Calculations on ZrTiN2 [C2] with DFT (PBEsol) yield a density of 6.533 g/cm³, a mean distance to the nearest neighbour of 2.142 Å, a lattice constant a of 5.388 Å, a lattice constant b of 9.326 Å, a lattice constant c of 5.384 Å and a β of the conventional cell of 109.6 °.

With PBE+D2, we obtain for Na2HCl [R-3m] (+3% biaxial strain in the (0001) plane) an energy relative to the unstrained cell of 4.821 meV/atom and a mean in-plane stress, positive in tension of 1.393 GPa.

Calculations on Al$_2$Mo$_3$Nb$_3$ [No. 155] with DFT (PBE) yield a density of states within about 0.2 eV of the Fermi level of 0.943 states/eV per atom.

With r2SCAN meta-GGA, we obtain for YInAlN3 [P3m1] a mean electron mass of 0.47 m_e.

Calculations on InBNSb [P3m1] with vdW-DF-C09 yield a calculated band gap of 0.00 eV.

Calculations on juangodoyite (CuNa$_2$C$_2$O$_6$) [No. 14] with PBE+U+D3(BJ) yield a net moment of 0.09 μB/atom.

With GW (G₀W₀@LDA), we obtain for ZrO2 [P42/nmc] (at 1.5 GPa) (remark: doubtful: the result may have an error that comes from the set-up or the analysis) a calculated band gap of 5.71 eV. In the lab, ZrO2 (tetragonal, P42/nmc) at ambient pressure shows a band gap of 5.8 eV.

Calculations on CrNiP2 [P-3m1] with PET-OMat-S (machine-learned potential) yield a shear modulus (Hill average) of 70.98 GPa, a Young's modulus (Hill average) of 185.4 GPa, an elastic constant C11 of 198.4 GPa, an elastic constant C12 of 128.2 GPa, an elastic constant C13 of 129.8 GPa and an elastic constant C33 of 283.3 GPa.

With r2SCAN meta-GGA, we obtain for CoFeLa$_2$Si$_2$ [No. 115] (-1.5% biaxial strain in the (100) plane, other dimensions held) a density of states within about 0.2 eV of the Fermi level of 0.484 states/eV per atom.

With PET-MAD-S 1.6 (machine-learned potential), we obtain for ordered Sn$_{0.4}$Ge$_{0.2}$Si$_{0.4}$ [No. 160] (+2% biaxial strain in the (0001) plane) a volume of 27.2 Å³/atom.

With WC, we obtain for TaBiPbSrO$_6$ [No. 38] (Amm2 order with 0% unlike pairs) a calculated band gap of 0.42 eV.

Calculations on B$_3$N$_2$Sb [No. 157] with mBJ yield a mean electron mass of 0.38 m_e.

With PBE0@PBE, we obtain for rutile HfO$_2$ a calculated smallest direct gap of 6.501 eV. In experiments on HfO2 (monoclinic, P21/c), the smallest direct gap is 5.61 eV (powder, 300 K, diffuse reflectance).

With PET-OMat-S (machine-learned potential), we obtain for FeAs [No. 194] (started as wurtzite) (remark: not the ground state) a volume of 17.8 Å³/atom. As measured, FeAs (Pnma) has a volume of 13.81 Å³/atom (diffraction).

Calculations on calcite LuBO$_3$ [No. 167] with r2SCAN meta-GGA yield a volume of 11.3 Å³/atom. Experimentally, it has a volume of 11.31 Å³/atom (diffraction).

Calculations on beta-quartz SiO$_2$ with GLLB-SC (remark: doubtful) yield a hole mass (harmonic mean over directions) of 4.005 m_e.

Calculations on Ag$_3$Cu$_2$Au$_3$ [No. 115] (+3% biaxial strain in the (001) plane, other dimensions held) with DFT (PBE) (remark: doubtful: the k-mesh, or the interpolation on it, may be too coarse) yield a density of states within about 0.2 eV of the Fermi level of 0.319 states/eV per atom.

Calculations on ScGaN2 [P4/mmm] (-0.8% uniaxial strain along [110]) with DFT (PBE) yield a volume of 10.7 Å³/atom.

Calculations on ordered Hf$_{0.25}$Ti$_{0.75}$O$_2$ [No. 12] (+3% uniaxial strain along [010], other dimensions held) with DFT (PBE) yield a hole mass (harmonic mean over directions) of 2.054 m_e.

Calculations on MgGeSSe [No. 160] with PET-OMat-S (machine-learned potential) yield a shear modulus (Hill average) of 30.70 GPa, a Young's modulus (Hill average) of 77.59 GPa, an elastic constant C11 of 103.2 GPa, an elastic constant C12 of 38.45 GPa, an elastic constant C13 of 30.31 GPa and an elastic constant C33 of 89.86 GPa.

With SevenNet-l3i5 (machine-learned potential), we obtain for AlAuO$_2$ [No. 166] a lowest optical phonon at the zone centre (negative if imaginary) of -86.24 cm⁻¹.

With PET-OMat-S (machine-learned potential), we obtain for BiNiY [No. 216] (on the lattice of YPtBi) a bulk modulus of 44 GPa.

With PBE0@PBE, we obtain for ordered Ge$_{0.5}$Si$_{0.5}$O$_2$ [No. 65] a calculated band gap of 5.81 eV.

Calculations on ordered BiIn$_{0.5}$Ga$_{0.5}$O$_3$ [No. 187] (at 1.5 GPa) with DFT (PBEsol) yield a volume of 14.2 Å³/atom.

Calculations on PbTiSr$_2$O$_6$ [No. 123] with revPBE (remark: doubtful: the gap is so narrow that the bands may be inverted) yield a mean electron mass of 0.19 m_e.

Calculations on ordered Mg$_{0.5}$Zn$_{0.5}$F$_2$ [No. 65] (-2.25% biaxial strain in the (001) plane, other dimensions held) with PET-OMAD-S (machine-learned potential) yield an energy relative to the unstrained cell of 8.525 meV/atom and a mean in-plane stress, positive in tension of -5.640 GPa.

With DFT (PBEsol), we obtain for PbFe2SnO6 [Fm-3m] a density of 7.993 g/cm³, a mean distance to the nearest neighbour of 2.064 Å, a lattice constant a of 7.626 Å and a mean distance from the Fe site to its 6 nearest neighbours of 1.906 Å.

Calculations on InAg$_3$ [No. 187] with PET-OMAD-S (machine-learned potential) yield an energy of formation of 0.04 eV/atom.

With PET-MAD-S 1.6+D3(BJ) (machine-learned potential), we obtain for rock-salt CsI (+1% biaxial strain in the (111) plane) a volume of 57.1 Å³/atom. When unstrained CsI (Pm-3m) is measured, the volume is 47.62 Å³/atom (diffraction).

Calculations on PbSe [Cmcm] with HSE06 hybrid DFT yield a calculated smallest direct gap of 1.271 eV. As measured, PbSe (rocksalt, Fm-3m) has a smallest direct gap of 0.29 eV (300 K, direct).

Calculations on zinc-blende ZnS (-1% biaxial strain in the (111) plane) with DFT (PBE) (remark: without LO-TO splitting) yield a top optical phonon of 270 cm-1. In experiments on unstrained ZnS (F-43m), the highest zone-centre phonon is 277 cm⁻¹ (Raman scattering at room temperature).

Calculations on a 2D slab of C (+1% uniaxial strain in its plane, at right angles to a shortest lattice vector) with LCBOP (force field) (remark: without LO-TO splitting) yield a top optical phonon of 1510 cm-1.